First-principles data

In the lab, KAg2SbS3 (P-1) shows a volume of 24.70 Å³/atom (293 K, diffraction). When KAg2SbS3 (P-1) is calculated with DFT (PBEsol), the volume is 23.9 Å³/atom.

Measurements on CoF2 (P42/mnm) find a volume of 11.69 Å³/atom (diffraction). When rutile-type CoF2 is calculated with vdW-DF3-opt2, the volume is 11.6 Å³/atom.

We ran PBE0 on 1T-ZrSe2 and found that its volume is 28.2 Å³/atom.

When NiNb2O6 (Pbcn) is measured, the volume is 11.09 Å³/atom (diffraction). We ran vdW-DF2 on columbite NiNb2O6 and found that its volume is 12.0 Å³/atom.

In experiments on Li2WO3(TeO3) (P21/c), the volume is 12.21 Å³/atom (293 K, diffraction). We ran vdW-DF2 on monoclinic Li2WO3(TeO3) (P2_1/c, No. 14) and found that its volume is 13.1 Å³/atom.

Experimentally, Tb3Fe5O12 (Ia-3d) has a volume of 12.02 Å³/atom (diffraction). We ran revPBE+D3 on cubic Tb3Fe5O12 (Ia-3d, No. 230) and found that its volume is 11.9 Å³/atom.

As measured, Sc2O3 (Ia-3) has a volume of 11.96 Å³/atom (diffraction). We ran DFT-LDA on cubic Sc2O3 (Ia-3, No. 206) and found that its volume is 11.4 Å³/atom.

Experiment gives CsBi3Se5 (Pnma) a volume of 32.86 Å³/atom (293 K, diffraction). When CsBi3Se5 (Pnma) is calculated with RPBE, the volume is 36.4 Å³/atom.

In the lab, Ca2MgSi2O7 (P-421m) shows a volume of 12.93 Å³/atom (diffraction). When tetragonal Ca2MgSi2O7 (P-42_1m, No. 113) is calculated with PBE+D3, the volume is 12.8 Å³/atom.

As measured, LiIn (Fd-3m) has a volume of 19.53 Å³/atom (diffraction). We ran RPBE on LiIn (Fd-3m) and found that its volume is 21.4 Å³/atom.

In experiments on TiTe2 (P-3m1), the volume is 26.76 Å³/atom (diffraction). When 1T-TiTe2 (P-3m1, No. 164) is calculated with optB86b-vdW, the volume is 26.5 Å³/atom.

When Ba3Sr2Ti5O15 (C2/m) is calculated with vdW-DF2, the volume is 13.3 Å³/atom.

Measurements on NbN (Fm-3m) find a volume of 10.52 Å³/atom (diffraction). We ran r²SCAN+rVV10 on cubic NbN (Fm-3m, No. 225) and found that its volume is 10.7 Å³/atom.

Measurements on AuCl3 (P21/c) find a volume of 26.81 Å³/atom (diffraction). When AuCl3 (P21/c) is calculated with revPBE+D3, the volume is 25.9 Å³/atom.

Measurements on CsSbSe2 (P21/c) find a volume of 35.65 Å³/atom (diffraction). When monoclinic CsSbSe2 (P2_1/c, No. 14) is calculated with r²SCANh, the volume is 36.9 Å³/atom.

Experiment gives CuAlSe2 (I-42d) a volume of 21.54 Å³/atom (diffraction). We ran RPBE on chalcopyrite CuAlSe2 (I-42d, No. 122) and found that its volume is 23.0 Å³/atom.